Relaxed structures from a DFT study of interstitial Ar in YF3 (Pnma)

They can include metastable forms and reference structures, such as a clean host or a free molecule. Learned potentials proposed many of the starting structures, and made any amorphous part.

A periodic cell (72 F and 24 Y atoms), relaxed in DD-RSH-CAM with forces of up to 0.12 eV/Å left:
96
Lattice="6.3732 -6.8609 4.3766 -6.3732 -6.8609 -4.3766 6.3732 0 -8.7532" pbc="T T T"
F 2.151 -6.398 -11.52
Y 2.333 -8.555 -10.708
F 1.021 -7.277 -9.338
F 3.017 -5.124 -9.185
Y 5.521 -8.557 -9.038
Y 5.518 -1.696 -9.035
Y 0.824 -5.122 -8.525
F 3.326 -8.553 -8.385
F 5.331 -10.71 -8.236
F -1.053 -6.402 -8.239
F 5.331 -6.404 -8.236
F 5.33 -3.854 -8.235
F 2.136 -10.709 -7.152
F 8.527 -3.85 -7.153
F 8.525 -10.708 -7.145
F 2.133 -6.399 -7.149
F 8.529 -6.393 -7.14
F 2.133 -3.852 -7.144
F 0.149 -8.556 -7.026
F 6.524 -8.554 -7.002
F 6.52 -1.695 -7.001
Y 4.015 -11.986 -6.86
Y 4.018 -5.125 -6.862
Y 2.323 -8.554 -6.344
Y 8.712 -8.551 -6.323
Y 2.323 -1.694 -6.341
F 6.201 -11.984 -6.189
F -0.181 -5.123 -6.192
F 6.2 -5.127 -6.187
F 4.202 -9.828 -6.057
F 4.202 -7.279 -6.054
F 4.204 -2.969 -6.058
F 4.205 -0.42 -6.054
F -2.17 -7.28 -6.048
F 1.009 -9.825 -4.962
F 7.397 -9.835 -4.962
F -5.35 -7.281 -4.958
F 1.009 -7.282 -4.97
F 7.393 -7.279 -4.959
F 1.012 -2.968 -4.962
F 7.399 -2.973 -4.963
F 3.001 -11.985 -4.832
F -3.375 -5.126 -4.838
F 3.012 -5.122 -4.819
F 9.398 -5.122 -4.807
Y -0.868 -8.555 -4.666
Y 5.518 -8.559 -4.68
Y 5.516 -1.697 -4.682
Y 0.825 -11.99 -4.156
Y 0.822 -5.123 -4.153
Y 7.198 -5.125 -4.147
F -3.037 -8.555 -3.991
F 3.337 -8.557 -4.002
F 9.699 -8.556 -4.005
F 3.328 -1.697 -4.009
F -1.054 -10.711 -3.861
F 5.317 -10.71 -3.864
F -1.053 -6.399 -3.855
F 5.321 -6.404 -3.864
F 11.704 -6.401 -3.855
F -1.054 -3.854 -3.853
F 5.323 -3.85 -3.868
F 2.136 -13.264 -2.781
F 2.135 -10.71 -2.783
F 2.134 -6.409 -2.786
F 8.507 -6.399 -2.772
F 2.133 -3.853 -2.778
F 0.145 -8.557 -2.633
F 6.522 -8.558 -2.646
F 0.151 -1.695 -2.634
Y 4.01 -11.985 -2.485
Y -2.349 -5.122 -2.464
Y 4.011 -5.124 -2.497
Y 2.324 -8.558 -1.974
Y 2.327 -1.697 -1.965
F -0.171 -11.984 -1.805
F -0.166 -5.13 -1.809
F 6.191 -5.128 -1.816
F -2.16 -9.83 -1.665
F 4.2 -9.829 -1.667
F -2.159 -7.28 -1.665
F 4.2 -7.285 -1.671
F -2.159 -2.97 -1.661
F 4.203 -2.969 -1.676
F 1.027 -9.828 -0.582
F 1.028 -7.285 -0.584
F 7.38 -7.28 -0.59
F 1.02 -2.966 -0.581
F 2.99 -5.125 -0.475
Y 5.508 -8.56 -0.281
Y 0.837 -11.985 0.235
Y 0.836 -5.126 0.229
F 3.342 -8.552 0.398
F 5.322 -6.4 0.519
Y 4.026 -5.13 1.902
F 4.221 -7.283 2.716

A periodic cell (1 Ar, 72 F and 24 Y atoms, charge +2), relaxed in HSE06 with forces of up to 0.36 eV/Å left:
97
Lattice="6.3732 -6.8609 4.3766 -6.3732 -6.8609 -4.3766 6.3732 0 -8.7532" pbc="T T T"
F 2.006 -6.423 -11.51
Y 2.274 -8.607 -10.704
F 1.046 -7.337 -9.295
F 3.011 -5.149 -9.26
Y 5.65 -1.786 -8.957
F 3.367 -8.615 -8.464
Y 0.859 -5.187 -8.525
F 5.247 -10.716 -8.304
F 5.284 -6.556 -8.187
F -1.038 -6.459 -8.24
F 5.42 -3.961 -8.156
F 2.18 -10.771 -7.111
F 8.454 -10.661 -7.102
F 2.184 -6.467 -7.134
F 2.159 -3.928 -7.077
Ar 6.414 -8.665 -6.957
F 8.578 -6.582 -6.977
F 8.52 -3.97 -6.961
F 0.151 -8.624 -6.948
F 6.507 -1.772 -6.919
Y 4.033 -12.047 -6.809
Y 4.032 -5.201 -6.836
Y 2.388 -8.638 -6.356
F -0.129 -5.204 -6.251
F 6.22 -11.949 -6.197
Y 2.393 -1.751 -6.218
F 6.257 -5.282 -6.135
Y 8.968 -8.648 -6.039
F -2.101 -7.296 -6.011
F 4.26 -3.055 -6.006
F 4.256 -0.482 -6.007
F 4.232 -9.892 -5.947
F 4.234 -7.35 -5.927
F 1.106 -7.36 -4.98
F 1.085 -9.898 -4.932
F -5.325 -7.309 -4.907
F 1.087 -3.049 -4.896
F 7.41 -3.044 -4.889
F 7.421 -9.861 -4.837
F 7.393 -7.384 -4.835
F -3.378 -5.152 -4.762
F 3.118 -5.18 -4.795
F 9.427 -5.246 -4.762
F 3.061 -12.048 -4.74
Y -0.797 -8.62 -4.7
Y 5.532 -1.768 -4.598
Y 0.956 -5.225 -4.367
Y 5.433 -8.61 -4.319
Y 0.869 -12.036 -4.108
F -3.023 -8.558 -3.989
Y 7.229 -5.198 -4.043
F -1.018 -10.771 -3.859
F 9.797 -8.651 -3.947
F 3.295 -8.632 -3.877
F 3.346 -1.755 -3.95
F 5.331 -10.771 -3.805
F 11.717 -6.463 -3.802
F -0.924 -6.428 -3.807
F -0.985 -3.961 -3.818
F 5.335 -3.926 -3.795
F 5.322 -6.459 -3.743
F 2.178 -6.465 -2.757
F 2.15 -13.314 -2.69
F 2.143 -10.749 -2.69
F 8.529 -6.487 -2.684
Y -2.543 -5.153 -2.671
F 2.167 -3.894 -2.744
F 0.155 -8.573 -2.618
Y 4.017 -12.048 -2.495
F 0.202 -1.831 -2.511
F 6.536 -8.613 -2.44
Y 4.049 -5.188 -2.373
F 0.541 -4.751 -1.961
Y 2.384 -8.602 -1.851
Y 2.383 -1.718 -1.874
F -0.142 -12.01 -1.794
F -2.174 -9.877 -1.806
F -2.243 -7.255 -1.785
F 6.26 -5.191 -1.766
F 4.263 -9.895 -1.611
F 4.247 -7.348 -1.581
F -2.025 -3.127 -1.614
F 4.228 -3.033 -1.629
F -0.546 -5.504 -1.424
F 0.984 -9.837 -0.556
Y -0.929 -8.582 -0.646
F 1.038 -7.281 -0.521
F 7.455 -7.349 -0.465
F 1.16 -3.033 -0.384
F 3.023 -5.213 -0.282
Y 5.568 -8.63 -0.177
Y 0.749 -12.001 0.239
F 3.391 -8.648 0.529
F 5.359 -6.477 0.575
Y 0.909 -5.241 0.572
Y 4.086 -5.217 1.947
F 4.385 -7.366 2.785

A periodic cell (1 Ar, 72 F and 24 Y atoms, charge -3, net moment 1 μB), relaxed in HSE06:
97
Lattice="6.3732 -6.8609 4.3766 -6.3732 -6.8609 -4.3766 6.3732 0 -8.7532" pbc="T T T"
F 2.044 -6.436 -11.454
Y 2.308 -8.592 -10.577
F 4.126 -9.864 -10.245
F 0.977 -7.243 -9.343
F 2.968 -5.131 -9.101
Y 5.543 -1.752 -8.986
Y 5.484 -8.543 -8.942
Y 0.743 -5.15 -8.477
F 3.338 -8.363 -8.263
F -1.078 -6.433 -8.184
F 5.407 -13.345 -8.115
F 5.366 -10.68 -8.114
F 5.399 -6.448 -8.003
F 5.419 -3.865 -7.984
F 2.548 -10.492 -7.51
F 0.18 -8.506 -7.179
F 8.445 -10.725 -7.07
F 8.496 -6.461 -7.067
F 2.028 -6.401 -7.126
F 8.449 -3.868 -7.063
F 2.034 -3.822 -7.123
Y 3.826 -5.173 -6.959
F 6.519 -8.546 -6.905
F 6.501 -1.739 -6.938
Y 4.025 -11.994 -6.831
Y 2.282 -1.675 -6.273
Y 2.217 -8.706 -6.164
Y 8.712 -8.577 -6.202
F 6.178 -11.998 -6.122
F -0.221 -5.087 -6.149
F 4.221 -0.432 -6.063
F 4.259 -9.83 -5.956
F -2.139 -7.306 -5.957
F 4.137 -3.032 -5.987
F 4.146 -7.227 -5.903
Ar 6.386 -5.243 -5.804
F 0.757 -7.208 -5.166
F 0.908 -2.965 -5
F 7.392 -9.919 -4.913
F -5.331 -7.324 -4.906
F 2.925 -5.098 -4.949
F 7.303 -2.952 -4.858
F 7.478 -7.444 -4.788
F 9.674 -5.301 -4.697
F -3.338 -5.201 -4.699
Y 5.472 -1.692 -4.678
F 3.207 -12.001 -4.616
Y 5.564 -8.516 -4.617
Y -0.882 -8.645 -4.539
Y 0.874 -11.888 -4.227
Y 0.825 -5.144 -4.187
F 1.299 -9.261 -4.063
F 3.313 -1.518 -4.039
F 9.738 -8.622 -3.882
F 5.354 -10.712 -3.761
F 3.622 -8.788 -3.784
F -3.065 -8.542 -3.827
F -1.013 -6.379 -3.708
F 5.239 -6.384 -3.659
F -1.003 -3.872 -3.707
F 5.082 -3.767 -3.652
F -0.978 -10.678 -3.639
F 2.287 -6.805 -3.313
F 2.298 -3.553 -3.122
Y 7.052 -4.689 -3.03
F 2.134 -13.312 -2.698
F 8.505 -6.415 -2.681
F 0.115 -1.75 -2.556
F 2.103 -10.887 -2.539
F 6.439 -8.511 -2.534
Y -2.459 -5.156 -2.479
Y 3.999 -12.021 -2.432
Y 3.722 -5.212 -2.428
F -0.138 -8.472 -2.328
Y 2.212 -8.684 -2.069
Y 2.334 -1.667 -1.962
F 1.485 -5.256 -1.934
F -0.271 -12.013 -1.581
F -2.272 -7.255 -1.559
F 4.157 -9.911 -1.503
F 3.94 -7.339 -1.488
F 5.665 -5.354 -1.457
F -2.206 -3.039 -1.515
F 4.061 -3.002 -1.47
F -0.718 -5.148 -1.336
F 1.061 -3.008 -0.585
F 1.025 -9.855 -0.499
F 1.091 -7.342 -0.517
F 7.371 -7.274 -0.524
Y 5.443 -8.528 -0.216
F 3.185 -5.131 -0.188
Y 0.921 -5.173 0.121
Y 0.809 -12.006 0.285
F 3.396 -8.651 0.618
F 5.343 -6.478 0.719
Y 4.02 -5.176 2.019
F 4.238 -7.362 2.821

A periodic cell (1 Ar, 72 F and 24 Y atoms), relaxed in HSE06:
97
Lattice="6.3732 -6.8609 4.3766 -6.3732 -6.8609 -4.3766 6.3732 0 -8.7532" pbc="T T T"
F 2.006 -6.426 -11.495
Y 2.26 -8.59 -10.742
F 3.898 -7.201 -10.273
F 0.969 -7.3 -9.359
F 2.981 -5.083 -9.151
Y 5.455 -8.569 -9.063
Y 5.507 -1.74 -9.07
Y 0.79 -5.171 -8.524
F 3.278 -8.667 -8.387
F 5.281 -6.451 -8.282
F 5.284 -3.901 -8.296
F 5.236 -10.738 -8.234
F -1.105 -6.437 -8.186
F 2.115 -10.796 -7.333
F 2.124 -6.47 -7.171
F 8.435 -10.733 -7.068
F 0.207 -8.55 -7.147
F 8.462 -6.441 -7.095
F 2.113 -3.885 -7.133
F 8.475 -3.935 -7.141
F 6.463 -8.627 -6.994
F 6.445 -1.733 -7.02
Y 3.959 -5.179 -6.918
Y 3.935 -12.042 -6.846
Y -2.099 -5.306 -6.486
Y 2.286 -8.629 -6.391
Y 8.672 -8.613 -6.326
F 6.177 -5.18 -6.324
Y 2.324 -1.759 -6.329
F 6.139 -12.009 -6.185
F 0.055 -5.201 -6.193
F 4.178 -7.336 -6.062
F 4.139 -9.911 -6.002
F -2.023 -7.509 -6.017
F 4.213 -3.066 -6.042
F 4.166 -0.466 -6.005
F 0.924 -10.007 -5.283
F 7.356 -3.023 -5.055
F 7.355 -7.353 -5.004
F 2.807 -12.017 -4.943
F 7.35 -9.883 -4.92
F 0.985 -7.391 -4.899
F 9.454 -5.192 -4.911
F 1.029 -3.067 -4.937
F 2.975 -5.182 -4.774
Y 5.487 -1.742 -4.656
Y 5.463 -8.634 -4.64
F -3.395 -5.145 -4.649
Y 7.292 -5.187 -4.453
Y -0.798 -8.681 -4.426
F -1.207 -6.287 -4.083
Y 0.765 -5.197 -4.08
F -3.072 -8.597 -4.001
F 9.684 -8.629 -4.036
F -1.104 -10.851 -3.91
F 3.335 -8.594 -3.924
F 5.304 -6.428 -3.932
F 3.357 -1.852 -3.934
F 5.3 -10.79 -3.763
F 11.631 -6.463 -3.849
F 5.392 -3.957 -3.839
F -1.055 -3.865 -3.825
Y 1.025 -11.79 -3.683
F 0.841 -9.636 -3.041
F 8.523 -6.509 -2.915
F 2.066 -6.5 -2.739
F 2.031 -3.913 -2.721
F 2.304 -13.328 -2.627
F 2.628 -10.892 -2.56
F 6.536 -8.524 -2.609
Y 3.84 -5.176 -2.631
Y -2.431 -5.158 -2.459
F 0.166 -1.771 -2.535
F -0.447 -7.929 -2.388
Y 2.385 -1.765 -1.883
F -2.173 -9.861 -1.755
Y 2.438 -8.648 -1.84
Ar 6.396 -5.454 -1.759
F -0.208 -5.207 -1.848
F -0.143 -11.987 -1.739
F 4.205 -3.156 -1.662
F -2.179 -3.019 -1.703
F 4.42 -9.803 -1.566
F 4.248 -7.234 -1.648
F 1.013 -0.443 -0.551
F 1.007 -9.883 -0.537
F 1.09 -7.352 -0.495
F 7.541 -7.419 -0.457
F 2.995 -5.223 -0.452
F 1.045 -3.033 -0.528
Y 5.608 -8.554 -0.206
Y 0.806 -5.197 0.195
Y 0.736 -12.012 0.345
F 3.342 -8.584 0.392
F 5.474 -6.438 0.607
Y 3.998 -5.205 1.823
F 4.211 -7.332 2.663

A periodic cell (1 Ar, 72 F and 24 Y atoms, charge +2), relaxed in DD-RSH-CAM:
97
Lattice="6.3732 -6.8609 4.3766 -6.3732 -6.8609 -4.3766 6.3732 0 -8.7532" pbc="T T T"
F 2.009 -6.427 -11.535
Y 2.275 -8.605 -10.705
F 1.031 -7.341 -9.31
F 2.98 -5.154 -9.3
Y 5.649 -1.788 -8.957
F 3.373 -8.609 -8.472
Y 0.859 -5.185 -8.53
F 5.262 -10.728 -8.294
F -1.028 -6.454 -8.234
F 5.304 -6.539 -8.176
F 5.429 -3.972 -8.137
F 2.201 -6.464 -7.157
F 2.193 -10.773 -7.118
F 8.455 -10.664 -7.121
F 2.178 -3.938 -7.093
Ar 6.413 -8.67 -6.959
F 0.158 -8.622 -6.958
F 8.589 -6.58 -6.969
F 8.533 -3.965 -6.964
F 6.522 -1.781 -6.934
Y 4.042 -12.046 -6.803
Y 4.04 -5.205 -6.821
Y 2.383 -8.635 -6.367
F 6.212 -11.951 -6.19
F -0.128 -5.204 -6.248
Y 2.39 -1.752 -6.215
F 6.267 -5.282 -6.122
Y 8.971 -8.647 -6.032
F -2.112 -7.302 -6.005
F 4.248 -3.049 -5.995
F 4.249 -0.488 -6.003
F 4.214 -9.886 -5.938
F 4.223 -7.362 -5.921
F 1.097 -7.356 -4.996
F 1.079 -9.883 -4.94
F 1.075 -3.048 -4.909
F 7.4 -3.036 -4.894
F 7.412 -9.857 -4.844
F 7.381 -7.389 -4.833
F -3.385 -5.154 -4.77
F 3.105 -5.199 -4.824
F 9.419 -5.243 -4.765
F 3.06 -12.049 -4.742
Y -0.801 -8.618 -4.701
Y 5.53 -1.769 -4.6
Y 0.97 -5.215 -4.376
Y 5.433 -8.608 -4.313
Y 0.877 -12.035 -4.111
F -3.024 -8.569 -3.989
Y 7.232 -5.198 -4.032
F 3.354 -1.741 -3.956
F 9.799 -8.651 -3.946
F -0.997 -10.776 -3.845
F 5.337 -10.767 -3.79
F 3.313 -8.624 -3.849
F 11.73 -6.46 -3.792
F -0.904 -6.415 -3.796
F -0.977 -3.966 -3.802
F 5.344 -3.933 -3.788
F 5.329 -6.459 -3.724
F 2.179 -6.449 -2.763
F 2.227 -3.897 -2.774
F 2.163 -13.314 -2.701
F 2.153 -10.756 -2.7
F 8.544 -6.481 -2.685
Y -2.562 -5.155 -2.688
F 0.146 -8.567 -2.621
Y 4.02 -12.051 -2.5
F 0.209 -1.84 -2.521
F 6.53 -8.613 -2.438
Y 4.052 -5.18 -2.365
Y 2.371 -8.6 -1.864
F 0.489 -4.787 -1.941
Y 2.383 -1.739 -1.889
F -0.151 -12.013 -1.784
F -2.178 -9.873 -1.796
F -2.244 -7.254 -1.787
F 6.262 -5.186 -1.76
F 4.239 -9.888 -1.592
F 4.221 -7.35 -1.56
F -2.039 -3.13 -1.599
F 4.24 -3.026 -1.615
F -0.555 -5.454 -1.427
Y -0.933 -8.575 -0.651
F 0.97 -9.825 -0.572
F 7.445 -7.353 -0.473
F 1.015 -7.269 -0.541
F 1.038 -0.467 -0.546
F 1.134 -3.053 -0.409
F 3.02 -5.214 -0.268
Y 5.564 -8.63 -0.174
Y 0.747 -12.007 0.231
F 3.417 -8.647 0.563
F 5.375 -6.471 0.586
Y 0.919 -5.249 0.606
Y 4.09 -5.217 1.95
F 4.378 -7.37 2.802

A periodic cell (1 Ar, 72 F and 24 Y atoms, charge -3, net moment 1 μB), relaxed in DD-RSH-CAM with forces of up to 0.10 eV/Å left:
97
Lattice="6.3732 -6.8609 4.3766 -6.3732 -6.8609 -4.3766 6.3732 0 -8.7532" pbc="T T T"
F 2.061 -6.427 -11.472
Y 2.303 -8.594 -10.579
F 4.082 -7.256 -10.289
F 4.161 -3.038 -10.256
F 4.114 -9.86 -10.234
F 0.966 -7.232 -9.377
F 2.962 -5.127 -9.108
Y 5.541 -1.749 -8.98
Y 5.483 -8.546 -8.942
Y 0.744 -5.147 -8.491
F 3.342 -8.39 -8.251
F -1.068 -6.423 -8.184
F 5.441 -13.347 -8.097
F 5.395 -10.679 -8.101
F 5.403 -6.444 -7.994
F 5.424 -3.872 -7.978
F 2.525 -10.523 -7.475
F 0.223 -8.465 -7.231
F 2.037 -6.391 -7.155
F 8.463 -10.731 -7.083
F 8.507 -6.46 -7.061
F 8.46 -3.878 -7.067
F 2.041 -3.82 -7.145
Y 3.821 -5.165 -6.972
F 6.508 -1.746 -6.951
F 6.527 -8.551 -6.92
Y 4.037 -11.995 -6.845
Y 2.278 -1.674 -6.283
Y 2.212 -8.675 -6.19
Y 8.712 -8.585 -6.206
F 6.171 -11.992 -6.118
F -0.236 -5.085 -6.146
F 4.21 -0.433 -6.06
F -2.154 -7.315 -5.951
F 4.127 -3.021 -5.984
F 4.234 -9.821 -5.947
F 4.134 -7.231 -5.906
Ar 6.387 -5.242 -5.787
F 0.753 -7.196 -5.178
F 2.893 -5.103 -4.995
F 0.906 -2.963 -5.006
F 7.38 -9.924 -4.933
F 7.293 -2.933 -4.868
F 7.462 -7.474 -4.809
F 9.758 -5.287 -4.684
F -3.342 -5.196 -4.712
Y 5.472 -1.684 -4.684
F 3.201 -12.016 -4.615
Y 5.554 -8.524 -4.617
Y -0.88 -8.648 -4.517
Y 0.862 -11.936 -4.206
Y 0.829 -5.143 -4.2
F 1.298 -9.181 -4.043
F 3.321 -1.523 -4.037
F 9.747 -8.619 -3.873
F 5.36 -10.716 -3.76
F 3.633 -8.762 -3.766
F -3.037 -8.541 -3.789
F -1.002 -6.376 -3.698
F -0.996 -3.884 -3.706
F -0.965 -10.69 -3.622
F 5.228 -6.378 -3.642
F 5.086 -3.762 -3.622
F 2.29 -6.772 -3.295
F 2.322 -3.572 -3.135
Y 7.032 -4.695 -2.989
F 2.144 -13.316 -2.703
F 8.52 -6.407 -2.694
F 2.11 -10.883 -2.578
F 6.454 -8.518 -2.551
F 0.129 -1.757 -2.579
Y -2.45 -5.16 -2.475
Y 3.997 -12.022 -2.446
Y 3.715 -5.215 -2.401
F -0.158 -8.478 -2.313
Y 2.205 -8.681 -2.083
Y 2.327 -1.675 -1.985
F 1.479 -5.232 -1.927
F -0.277 -12.022 -1.568
F 4.139 -9.907 -1.503
F 3.923 -7.351 -1.474
F 5.638 -5.365 -1.435
F 4.03 -2.99 -1.442
F -0.726 -5.154 -1.321
F 1.045 -3.004 -0.592
F 1.024 -9.855 -0.52
F 1.077 -7.339 -0.526
F 7.357 -7.292 -0.537
F 1.039 -0.477 -0.548
Y 5.439 -8.54 -0.22
F 3.174 -5.14 -0.185
Y 0.918 -5.174 0.117
Y 0.823 -12.006 0.278
F 3.426 -8.655 0.648
F 5.344 -6.487 0.732
Y 4.026 -5.178 2.019
F 4.228 -7.371 2.838

A periodic cell (1 Ar, 72 F and 24 Y atoms), relaxed in DD-RSH-CAM:
97
Lattice="6.3732 -6.8609 4.3766 -6.3732 -6.8609 -4.3766 6.3732 0 -8.7532" pbc="T T T"
F 2.012 -6.419 -11.505
Y 2.252 -8.59 -10.752
F 3.884 -7.207 -10.273
F 0.955 -7.305 -9.379
F 2.974 -5.089 -9.16
Y 5.444 -8.575 -9.06
Y 5.503 -1.743 -9.071
Y 0.797 -5.172 -8.53
F 3.29 -8.658 -8.367
F 5.285 -6.452 -8.275
F 5.29 -3.908 -8.288
F 5.244 -10.747 -8.218
F -1.085 -6.439 -8.169
F 2.125 -10.799 -7.343
F 0.228 -8.552 -7.188
F 2.132 -6.462 -7.18
F 8.479 -3.944 -7.163
F 8.447 -10.737 -7.081
F 8.476 -6.444 -7.124
F 2.124 -3.895 -7.148
F 6.477 -8.625 -7.015
F 6.452 -1.735 -7.039
Y 3.966 -5.181 -6.919
Y 3.934 -12.043 -6.839
Y -2.094 -5.309 -6.483
Y 2.274 -8.626 -6.405
Y 2.312 -1.764 -6.354
Y 8.663 -8.615 -6.336
F 6.173 -5.185 -6.322
F 6.131 -12.012 -6.178
F 0.046 -5.207 -6.179
F 4.117 -9.907 -5.986
F -2.035 -7.5 -5.985
F 4.16 -7.341 -6.046
F 4.191 -3.061 -6.035
F 4.145 -0.471 -5.995
F 0.902 -9.982 -5.288
F 7.344 -3.025 -5.075
F 2.769 -12.009 -4.96
F 7.348 -7.348 -5.026
F 1.016 -3.071 -4.955
F 7.341 -9.88 -4.939
F 0.971 -7.395 -4.911
F 9.426 -5.198 -4.937
F 2.981 -5.182 -4.773
Y 5.479 -1.744 -4.664
Y 5.464 -8.634 -4.638
F -3.38 -5.152 -4.646
Y 7.287 -5.184 -4.452
Y -0.803 -8.673 -4.42
F -1.181 -6.285 -4.051
Y 0.774 -5.19 -4.083
F -3.073 -8.606 -3.996
F 9.695 -8.627 -4.029
F -1.085 -10.831 -3.872
F 3.383 -8.589 -3.874
F 5.322 -6.425 -3.919
F 3.381 -1.841 -3.901
F 5.324 -10.799 -3.751
F 11.638 -6.455 -3.842
F 5.397 -3.962 -3.838
F -1.036 -3.866 -3.802
Y 1.03 -11.752 -3.66
F 0.886 -9.609 -3.059
F 8.528 -6.498 -2.928
F 2.078 -6.493 -2.751
F 2.043 -3.913 -2.737
F 2.307 -13.315 -2.63
F 2.651 -10.89 -2.559
F 6.549 -8.535 -2.646
Y 3.842 -5.176 -2.632
Y -2.426 -5.161 -2.453
F 0.174 -1.764 -2.536
F -0.493 -7.993 -2.383
Y 2.383 -1.764 -1.88
Y 2.453 -8.646 -1.826
F -0.21 -5.217 -1.842
F -0.136 -11.974 -1.732
F -2.214 -9.868 -1.725
Ar 6.403 -5.446 -1.744
F -2.194 -3.015 -1.694
F 4.248 -7.233 -1.629
F 4.188 -3.157 -1.65
F 4.419 -9.801 -1.534
F 1.001 -0.449 -0.554
F 0.997 -9.883 -0.547
F 7.523 -7.458 -0.489
F 1.071 -7.354 -0.523
F 2.984 -5.219 -0.469
F 1.028 -3.033 -0.546
Y 5.611 -8.556 -0.186
Y 0.806 -5.199 0.188
Y 0.74 -12.01 0.347
F 3.343 -8.581 0.397
F 5.489 -6.425 0.621
Y 3.996 -5.205 1.826
F 4.199 -7.337 2.668
